Computed values

C11H17NO3 [P1], under uniaxial strain of +1.5% in the [001] direction; rVV10; longest distance from H to its first shell of neighbours 1.105 Å; mean transverse strain -0.518 %
HgInGa4Se8 [P-42m], (001) biaxial strain, ε = +1%; r²SCAN+rVV10; density of states within about 0.4 eV of the Fermi level 0.254 states/eV per atom
La4SiSbSe2 [Imma]; SevenNet-0 (machine-learned potential); bulk modulus 61 GPa
Ba6Se4S [C2/m], (100) biaxial strain, ε = -1%; DFT (r2SCAN); lattice constant a 8.151 Å; lattice constant b 13.83 Å; lattice constant c 8.017 Å; density 4.565 g/cm³; mean distance to the nearest neighbour 3.250 Å; shortest distance from S to its first shell of neighbours 3.215 Å
RbAlSe2O8 [P-3m1], pressure: 8 GPa; optB88-vdW (remark: doubtful); hole mass (harmonic mean over directions) 2.731 m_e
famatinite (Cu3SbS4), under uniaxial strain of +0.5% in the [001] direction; DFT-PBEsol; density of states within about 0.2 eV of the Fermi level 0.252 states/eV per atom; energy relative to the unstrained cell 0.055 meV/atom; uniaxial stress, positive in tension 0.230 GPa
Sr2CdZnO2Se2 [P3m1]; DFT (r2SCAN); computed band gap 2.12 eV
Y2NiPdAs2 [Pmc21], under uniaxial strain of +1.6% in the [010] direction; TASK; computed band gap 0.00 eV
UFeGa [P-62m]; DFT (r2SCAN) (remark: doubtful); density of states within about 0.2 eV of the Fermi level 1.188 states/eV per atom; spin polarisation near the Fermi level 51.72 %; largest spin moment on one atom 2.357 μB
NiRu7 [P-6m2]; DFT-PBEsol; density of states within about 0.2 eV of the Fermi level 1.102 states/eV per atom
hexagonal FeGe [P6/mmm]; DFT (r2SCAN); lattice constant a 4.987 Å; lattice constant c 4.111 Å; density 7.228 g/cm³; mean distance to the nearest neighbour 2.499 Å; shortest distance from Fe to its first shell of neighbours 2.493 Å; longest distance from Fe to its first shell of neighbours 2.510 Å; vs experiment: a = 4.998, c = 4.051 Å (single crystal, 293 K, single-crystal X-ray diffraction)
Cu7Ag [P-6m2], (10-10) biaxial strain, ε = +1.5%; DFT (r2SCAN); volume 12.4 Å³ per atom